{"formula": "monoclinic GeAs2Se4", "sg": "Cm", "xc": "the study of doping limits (r²SCAN+rVV10, against HSE06's band edges)", "p-type doping limit above the VBM [eV]": 0.27, "n-type Fermi-level limit below E_C [eV]": 0.88}
{"formula": "trigonal Bi7TiRu16O48", "sg": "P-31m", "xc": "r2SCAN", "atomic volume [Å3/atom]": 12.3}
{"formula": "hexagonal LaSm3", "sg": "P63/mmc", "xc": "r2SCAN", "remark": "4f moments left out", "total magnetic moment per atom [μB/atom]": 0.00}
{"formula": "Al32SbN31", "sg": "P-43m", "case": "(110) surface", "xc": "r2SCAN", "γ_surf [J m-2]": 1.94}
{"formula": "orthorhombic Sc4TeS2", "sg": "Cmcm", "case": "(001) surface", "xc": "r²SCAN+rVV10", "electron work function [eV]": 3.41}
{"formula": "cubic LiRh2Al", "sg": "Fm-3m", "xc": "r2SCAN", "bulk modulus K [GPa]": 164}
{"formula": "orthorhombic CaCu2O3", "sg": "Pmmn", "xc": "r²SCAN+rVV10", "bulk modulus K [GPa]": 71}
{"formula": "monoclinic VP4", "sg": "C2/c", "xc": "HSEsol", "atomic volume [Å3/atom]": 16.2}
{"formula": "triclinic MoSi15(CN2)8N16", "sg": "P1", "xc": "HSE06", "calculated band gap [eV]": 2.81}
{"formula": "monoclinic CaSe2O6", "sg": "P21/c", "xc": "HSE06", "enthalpy of formation [eV per atom]": -1.31}
{"formula": "orthorhombic Ca4Ag3Zn", "sg": "Pmm2", "case": "neutral missing Zn atom (VZn), zinc-rich environment", "xc": "r²SCAN+rVV10", "E_f [eV]": 0.70}
{"formula": "monoclinic Bi16Ni7MoO48", "sg": "C2/m", "xc": "r²SCAN+U", "bulk modulus K [GPa]": 143}
{"formula": "SrSiF6", "sg": "R-3m", "xc": "an estimate of Ce³⁺'s light (r²SCAN+U ΔSCF and a learned potential's force constants, scaled to measurement)", "estimated E_em (Ce³⁺, 5d→4f) [eV]": 4.93}
{"formula": "Cr3Si-type Nb3Si", "xc": "r2SCAN", "formation energy E_f of the most favorable swap defect between two different elements [eV]": 0.97}
{"formula": "tetragonal Ag2CuSnS4", "sg": "I-42m", "case": "neutral missing Ag atom (VAg), silver-rich environment", "xc": "r²SCAN+rVV10", "E_f [eV]": 1.08}
{"formula": "hexagonal K6MgO4", "sg": "P63mc", "xc": "HSE06", "enthalpy of formation [eV per atom]": -1.32}